compound, symmetry, system, expt., method, remark, result
TiRu4Ge3, I4/mmm, "Mn substituting for Ti, 1 in 4", -, r2SCAN, doubtful, ΔE_sub 1.58 eV
Al3FeSi2, Pbcn, -, -, r2SCAN, -, a 6.026 angstrom; unit-cell parameter b 6.028 angstrom; unit cell dimension c 9.394 angstrom
Mo2N3 (010) surface, Cm, slab thickness = 17.1 Å, -, r²SCAN+SOC, doubtful: it includes the strain energy of another functional's geometry, surface energy γ 2.46 J/m2
LiNbO3-type magnesium titanate, -, "W replacing Ti (W(Ti)), 1 of 8 replaced", "undoped MgTiO3 (geikielite, R-3): band gap 3.7 eV", GW (G0W0 from HSE06), -, computed widest DOS gap near the Fermi level EF 3.411 eV
yttrium nickel borocarbide (YNi2B2C), I4/mmm, "(100) facet, slab thickness = 5.3 Å", -, PET-OMat-S (machine-learned potential), -, surface energy γ 2.06 J/m2
Nb2ZrSi2C5, P3m1, -, -, r²SCAN+SOC, -, electronic DOS in a window of about ±0.4 eV centered on the Fermi energy 0.271 states/eV per atom
Co2Ti2Y (100) surface, I4/mmm, slab thickness = 4.1 Å, -, LDA, -, WF 2.28 eV
Ag2Pd3Y3, P63/mcm, -, -, HSE06, doubtful: it includes the strain energy of another functional's geometry, E_form -0.71 eV/atom
magnesium metavanadate (MgV2O6), C2/m, "Sn replacing vanadium (Sn(V)), 1 of 12 replaced", -, PBEsol, -, total magnetization of the cell 1 Bohr magnetons; largest on-site spin moment 0.526 Bohr magnetons
Mg4N2HF, Imma, -, -, HSE06, -, mass density 2.731 g cm⁻³; mean NN distance 2.158 angstrom; a 6.273 angstrom; unit-cell parameter b 6.283 angstrom; unit cell dimension c 8.961 angstrom; mean nearest-neighbour (NN) distance of fluorine for a coordination number of 6 2.384 angstrom
CoMgLi2N2, R3m, -, -, PBEsol, not the ground state; doubtful: it relaxed to a cell whose proportions differ from the given one's by over 8%, bulk modulus B 113 GPa
eta-manganese(II) nitride (101) surface, I4/mmm, slab thickness = 5.4 Å, -, r2SCAN, not the ground state; doubtful: the cell's symmetry or starting geometry may have kept it from a lower structure, mean NN distance 1.869 angstrom; slab thickness between the outermost nuclei 4.404 angstrom; shortest interatomic contact 1.779 angstrom
Pd8Cr (110) surface, I4/mmm, slab thickness = 11.6 Å, -, HSE06, not the ground state, WF 4.99 eV
ordered Mg0.4Cd0.6S0.6Se0.4 (100) surface, Imm2, slab thickness = 4.2 Å, -, AM05, -, surface energy γ 0.38 J/m2
CoMn2O6, -, "Fe replacing Mn (Fe(Mn)) in a sheet, with 25% iron", -, PBEsol, not the ground state, vertical height h between the lowest and highest atoms 1.922 angstrom; average distance from the impurity site to the 6 nearest atoms 1.860 angstrom; per-atom area change ΔA/A0 -0.367 %
ordered Ge0.5Si0.5C, R3m, "neutral missing Ge atom (v(Ge)), 28-atom supercell", -, HSEsol, -, computed widest DOS gap near the Fermi level EF 0.276 eV; computed energy of the lowest unoccupied state relative to the highest occupied state 0.000 eV; total magnetization of the cell 2 Bohr magnetons; largest on-site spin moment 0.230 Bohr magnetons
InSbSe2 (10-10) surface, R-3m, slab thickness = 12.0 Å, -, r2SCAN, -, surface energy γ 0.19 J/m2
MnCu2In, Fm-3m, -, volume 14.80 Å³/atom (diffraction), PET-OMat-S (machine-learned potential), -, average volume per atom 14.8 Å^3/atom
Ni7Ge4, P-6m2, "neutral missing Ge atom (v(Ge)) (10-fold site), supercell size: 33 atoms, chemical potential limit: Ni-rich", -, HSE06, doubtful: it includes the strain energy of another functional's geometry, formation enthalpy 1.02 eV
HfMnF6, R-3, -, -, HISS, -, largest on-site spin moment 4.490 Bohr magnetons
Bi2AcLi2Rb, C2/m, -, -, HSE06, -, average volume per atom 33.6 Å^3/atom
ordered Cd0.6Hg0.4S0.4Te0.6 (010) surface, Cm, slab thickness = 8.8 Å, -, PBEsol, -, CBM depth below vacuum 4.24 eV
Co4FeZr, F-43m, "Zn replacing Fe (Zn(Fe)), 1 of 4 replaced", -, r2SCAN, -, a 6.747 angstrom; average distance from the impurity site to the 16 nearest atoms 2.830 angstrom; change in average atomic volume 0.436 %
Zn4Hg2S5Se, P3m1, "neutral missing Hg atom (v(Hg)) (site 2 of 2), 36-atom supercell", -, r2SCAN, "doubtful: the moment doesn't fit the electron count, so bands are partly filled on this k-mesh", total magnetization of the cell 0.781 Bohr magnetons; largest on-site spin moment 0.126 Bohr magnetons
Nb2GaC, R3m, "neutral C vacancy, 28-atom cell, from the pure elements", -, r2SCAN, -, formation enthalpy 2.66 eV
Mn2BaGe2 (101) surface, I4/mmm, slab thickness = 3.8 Å, -, PBEsol, -, WF 4.31 eV
PdMo2Hf3 (010) surface, Cmmm, slab thickness = 20.6 Å, -, MACE-MPA-0 (machine-learned potential), -, surface energy γ 2.30 J/m2
NaAsS2 (001) surface, C2/c, slab thickness = 11.0 Å, bulk NaAsS2 (P21/c): band gap 2.23 eV, HSE12, -, computed minimum direct band gap 2.204 eV
Cr8W, I4/mmm, -, -, WC, -, computed VBM–CBM gap 0.00 eV
MoNbHf4C2N4, P1, -, -, PET-MAD-S 1.6 (machine-learned potential), -, bulk modulus B 253 GPa
IrU2C2, I4/mmm, "neutral H in an interstitial position (H(i)), 25-atom supercell", -, OFR2, -, electronic DOS in a window of about ±0.4 eV centered on the Fermi energy 1.198 states/eV per atom; spin polarization P close to the Fermi level 55.88 %; total magnetization of the cell 10.04 Bohr magnetons; largest on-site spin moment 1.177 Bohr magnetons
Nb2Ta3C2N3, P3m1, "Ru replacing Ta (Ru(Ta)) (site 1 of 3), 1 of 12 replaced", -, PBEsol, -, electronic DOS in a window of about ±0.4 eV centered on the Fermi energy 0.338 states/eV per atom